First-principles data

Zn<sub>8</sub>CdSe<sub>9</sub> (space group Cm, No. 8), close pair; r2SCAN+rVV10; theoretical widest gap near the Fermi level: 1.639 eV; theoretical gap between filled and empty levels: 1.639 eV
KAgHfF6 (space group P312), neutral Ag interstitial, 27-atom cell; HSE06; theoretical widest gap near the Fermi level: 3.031 eV; theoretical gap between filled and empty levels: 1.012 eV; net spin moment of the cell: 1 μB; largest spin moment on one atom: 0.232 μB
ordered Hg<sub>0.5</sub>Zn<sub>0.5</sub>S<sub>0.5</sub>Te<sub>0.5</sub> (space group I2<sub>1</sub>2<sub>1</sub>2<sub>1</sub>, No. 24); r2SCAN+SOC; theoretical widest gap near the Fermi level: 0.563 eV; theoretical gap between filled and empty levels: 0.563 eV
B-type scandium(III) oxide; r2SCAN+rVV10; theoretical widest gap near the Fermi level: 4.045 eV; theoretical gap between filled and empty levels: 4.045 eV; vs lab value: Sc2O3 (Ia-3): band gap = 5.7 eV
NaCuTiS<sub>3</sub> (space group Pnma, No. 62); HSE06; theoretical widest gap near the Fermi level: 1.084 eV; theoretical gap between filled and empty levels: 1.084 eV
BaSr<sub>5</sub>TiO<sub>8</sub> (space group P4/mmm, No. 123), middle pair; HSE06; theoretical widest gap near the Fermi level: 4.105 eV; theoretical gap between filled and empty levels: 4.105 eV; interaction energy of the pair (negative for attraction): -0.006 eV
HgZn3Te4 (space group Pmm2), Bi substituting for Zn (site 1 of 2), 1 in 12; r2SCAN+rVV10; theoretical widest gap near the Fermi level: 1.093 eV; theoretical gap between filled and empty levels: 0.000 eV
Hf<sub>2</sub>SnSe<sub>5</sub>Te (space group Cm, No. 8); MN15 (remark: doubtful); theoretical widest gap near the Fermi level: 1.932 eV; theoretical gap between filled and empty levels: 1.932 eV
post-perovskite magnesium metagermanate, vanadium atom occupying a Ge lattice site, 1 in 6; PBEsol (remark: doubtful); theoretical widest gap near the Fermi level: 1.501 eV; vs lab value: undoped MgGeO3 (Pbca): optical gap = 5.68 eV (polycrystal, 295 K, diffuse reflectance)
M-type lutetium tantalate (space group C2/c, No. 15), Nb atom occupying a Lu lattice site, 1 in 4; HSE12; theoretical widest gap near the Fermi level: 3.065 eV; theoretical gap between filled and empty levels: 2.258 eV; net spin moment of the cell: 2 μB; largest spin moment on one atom: 1.537 μB
ordered Hf<sub>0.5</sub>Ti<sub>0.5</sub>PtSe<sub>4</sub>, two-dimensional structure; HSE06; theoretical widest gap near the Fermi level: 1.397 eV; theoretical gap between filled and empty levels: 1.397 eV
Cd2Zn5S6Te (space group R3m), neutral S vacancy (site 5 of 6), 42-atom cell; r2SCAN+D3(BJ); theoretical widest gap near the Fermi level: 0.646 eV; theoretical gap between filled and empty levels: 0.646 eV
ZrSnS<sub>3</sub>Se (space group Pmn2<sub>1</sub>, No. 31), Ga atom occupying a Sn lattice site, 1 in 4; HSE06+D3(BJ); theoretical widest gap near the Fermi level: 0.488 eV; theoretical gap between filled and empty levels: 0.000 eV
CuCNS (space group P6<sub>3</sub>mc, No. 186), Re atom occupying a Cu lattice site, 1 in 8; r2SCAN (remark: doubtful); theoretical widest gap near the Fermi level: 0.769 eV; vs lab value: undoped CuCNS (P63mc): band gap = 3.6 eV
Cd5S3Te2 (space group Cm), Se substituting for S (site 2 of 3), 1 in 9; HISS; theoretical widest gap near the Fermi level: 1.048 eV; theoretical gap between filled and empty levels: 1.048 eV; vs lab value: CdS0.6Te0.4 (alloy): optical gap = 1.54 eV (film, direct allowed transition, Tauc plot)
β-lithium orthotantalate, vanadium atom occupying a Ta lattice site, 1 in 4; HSE06; theoretical widest gap near the Fermi level: 4.343 eV; theoretical gap between filled and empty levels: 4.343 eV; vs lab value: undoped Li3TaO4 (C2/c): smallest direct gap = 4.85 eV (diffuse reflectance)